First-principles data

compound, space group, system, experiment, theory, volume [Å³ per atom]
HIrS2, Pmn21, -, -, rev-vdW-DF2, 16.0
NiCoSi2, P21, -, -, PET-OMat-S (machine-learned potential), 11.1
Ta4SrO11, P6322, [1-100] axis strained uniaxially by +2%, "unstrained Ta4SrO11 (P6322): volume = 13.05 Å³/atom (295 K, diffraction)", DFT-PBEsol, 13.1
V3Pt, Pm-3m, -, volume = 15.04 Å³/atom (diffraction), DFT-PBEsol, 13.6
aluminum tetraoxycarbide, Cmc21, ε_biax = -1% in the (001) plane, unstrained Al4CO4 (Cmc21): volume = 12.46 Å³/atom (diffraction), LAK, 12.3
Pb2GaAu2, Cmc21, [100] axis strained uniaxially by -0.75%, -, DFT-r2SCAN, 25.8
ZnMo2C, R3m, -, -, DFT-r2SCAN, 13.1
GaAlHf6N, P3m1, -, -, DFT-PBEsol, 17.9
V2Ti3, R-3m, -, -, DFT-r2SCAN, 15.6
alpha-As2Te3, C2/m, +2% uniaxial strain along [001], unstrained As2Te3 (C2/m): volume = 28.25 Å³/atom (diffraction), PET-MAD-S 1.6+D3(BJ) (machine-learned potential), 29.7
Ga4Ti3, Immm, -, -, SG4, 15.5
Y3Co3In, Cmcm, -, -, DFT-PBEsol, 19.1